Simulation summary

With Stillinger-Weber (force field), we obtain for 10H-zinc sulphide (-0.8% biaxial strain in the (10-10) plane) a volume of 19.6 A^3/atom. In experiments on unstrained ZnS (10-layer polytype, P63mc), the volume is 19.76 Å³/atom (diffraction).
Calculations on CuAg2Co in P2/m, monoclinic with EAM (force field) yield a volume of 14.6 A^3/atom.
Calculations on In4P2AsSb in R3m (+1.6% biaxial strain in the (0001) plane) with DFT-PBE yield a volume of 30.3 A^3/atom.
Calculations on Al4NiRh2Mn in Cmmm, orthorhombic with SevenNet-l3i5 (machine-learned potential) yield a volume of 13.2 A^3/atom.
With SevenNet-0+D3(BJ) (machine-learned potential), we obtain for hafnium tetrachloride in P2/c, monoclinic a volume of 26.6 A^3/atom. In the lab, it shows a volume of 27.35 Å³/atom (diffraction).
With DFT-PBEsol, we obtain for Cd2HfZrO6 in P4/mmm a volume of 13.5 A^3/atom.
With DFT-PBEsol, we obtain for Pb3Pd8Si in P-6m2, hexagonal (at 8 GPa) a volume of 16.0 A^3/atom.
With DFT-PBE, we obtain for MoZrS5 in I4mm, tetragonal a volume of 35.4 A^3/atom.
With DFT-PBE, we obtain for In10CdCa in P6/mmm, hexagonal a volume of 30.1 A^3/atom.
With MACE-MPA-0+D3(BJ) (machine-learned potential), we obtain for WSSe in P-3m1 a volume of 18.9 A^3/atom.
Calculations on WMoO5 in I4mm, tetragonal with DFT-PBEsol yield a volume of 17.6 A^3/atom.
With PET-OMat-S+D3(BJ) (machine-learned potential), we obtain for MoWS4 in R3m, rhombohedral (+1% biaxial strain in the (0001) plane) a volume of 17.8 A^3/atom.
Calculations on W2NbGe3Si3 in I4mm, tetragonal with DFT-PBEsol yield a volume of 14.5 A^3/atom.
With SevenNet-0 (machine-learned potential), we obtain for V3Sb7 in Im-3m, cubic a volume of 22.4 A^3/atom.
With PET-OMat-S (machine-learned potential), we obtain for CuVO4 in Imma, orthorhombic (+1% uniaxial strain along [001]) a volume of 11.8 A^3/atom.
With DFT-PBE, we obtain for ZnCdTe2 in P3m1, trigonal a volume of 33.1 A^3/atom.
With DFT (LDA), we obtain for zinc-blende magnesium selenide a volume of 25.3 A^3/atom.
With GFN1-xTB (tight binding), we obtain for SnSi4C5 in Imm2 a volume of 11.6 A^3/atom.
With DFT-PBE, we obtain for Te8O in C2, monoclinic a volume of 31.8 A^3/atom.
Calculations on GaSnAg4La2 in R-3m, rhombohedral with DFT (LDA) yield a volume of 21.1 A^3/atom.
With DFT-PBE, we obtain for Bi2TiS6 in Fdd2, orthorhombic a volume of 35.8 A^3/atom.
With DFT-PBE, we obtain for AgAuCu2 in Pmm2, orthorhombic (+1% biaxial strain in the (001) plane) a volume of 15.4 A^3/atom.
Calculations on BiNbCu2O6 in R-3, rhombohedral with DFT-PBE yield a volume of 13.2 A^3/atom.
With PET-OMAD-S (machine-learned potential), we obtain for high quartz (silica) (+2% uniaxial strain along [0001]) a volume of 13.9 A^3/atom. As measured, unstrained SiO2 (P6222) has a volume of 13.23 Å³/atom (diffraction).
With DFT (LDA), we obtain for cubic tantalum carbide (-3% biaxial strain in the (001) plane) a volume of 10.2 A^3/atom. Measurements on unstrained TaC (Fm-3m) find a volume of 11.04 Å³/atom (diffraction).
With PBE+D3(BJ), we obtain for Mo4S5Se3 in Pm (-2.4% biaxial strain in the (001) plane) a volume of 17.6 A^3/atom.
Calculations on CdPb3S4 in Pmmm, orthorhombic (+2% biaxial strain in the (001) plane) with DFT-PBE yield a volume of 26.1 A^3/atom.
Calculations on AlIn2P3 in P3m1, trigonal with GFN1-xTB (tight binding) yield a volume of 24.6 A^3/atom.
Calculations on PbSi3C2Ge2 in P3m1, trigonal with DFT-r2SCAN yield a volume of 16.7 A^3/atom.
Calculations on NbHf3O8 in Amm2, orthorhombic (+0.75% biaxial strain in the (001) plane) with DFT-PBE yield a volume of 11.4 A^3/atom.
With SCAN, we obtain for SnSi3C2Ge2 in Amm2, orthorhombic (at 3 GPa) a volume of 16.0 A^3/atom.
Calculations on Sn2TiZrS8 in P2/m, monoclinic (+1.6% biaxial strain in the (001) plane) with PBE+D3(BJ) yield a volume of 21.8 A^3/atom.